Simulation summary

## TaWS2Se2 [P-6m2], -1.5% biaxial strain in the (0001) plane
optB88-vdW results
volume: 20.1 Å³ per atom

## orthorhombic Cu₂HfZr [Pmma], 8 GPa
DFT-PBE results
volume: 16.4 Å³ per atom

## CaSO4 [F-43m], -0.5% uniaxial strain along [001]
DFT-PBEsol results
volume: 25.2 Å³ per atom
lab value: unstrained CaSO4 (Cmcm): volume 12.63 Å³/atom (diffraction)

## tetragonal Co₂FeMn [I-4m2]
DFT-PBE results
remark: not the ground state
volume: 10.6 Å³ per atom

## CoAg2Cu [Pmm2]
EAM (force field) results
volume: 14.6 Å³ per atom

## rhombohedral RhRu₃ [R-3m]
DFT-PBEsol results
volume: 13.4 Å³ per atom

## orthorhombic LuSBr [Pmmn]
rev-vdW-DF2 results
volume: 27.5 Å³ per atom

## orthorhombic PtHfSi [Pnma]
AM05 results
volume: 15.8 Å³ per atom
lab value: volume 15.91 Å³/atom (diffraction)

## L12 NiPt₃ [Pm-3m], (001) plane strained biaxially by +0.5%
SevenNet-l3i5 (machine-learned potential) results
volume: 14.6 Å³ per atom

## HfZrO4 [Pc], +0.5% uniaxial strain along [100]
DFT-PBE results
volume: 11.9 Å³ per atom

## orthorhombic Zn₃HgSe₂Te₂ [Pmm2]
DFT (r2SCAN) results
volume: 27.2 Å³ per atom

## hexagonal Ti₂P₄Te [P-6m2]
PET-OMAD-S (machine-learned potential) results
volume: 23.8 Å³ per atom

## tetragonal Zr₂SrBaO₆ [I-42m]
rigid-ion Morse (force field) results
volume: 14.5 Å³ per atom

## triclinic TiZnLi₂H₈ [P-1], uniaxially strained by +1.5% along [001]
PET-OMat-S (machine-learned potential) results
remark: doubtful: it relaxed to a cell whose proportions differ from the given one's by over 8%
volume: 9.6 Å³ per atom

## monoclinic Sn₂Ge₃Se₅ [C2/m], (001) plane strained biaxially by +1%
PET-OMAD-S (machine-learned potential) results
volume: 23.6 Å³ per atom

## antiperovskite Fe3RhN [Pm-3m], +0.5% biaxial strain in the (001) plane
MACE-MPA-0 (machine-learned potential) results
volume: 11.5 Å³ per atom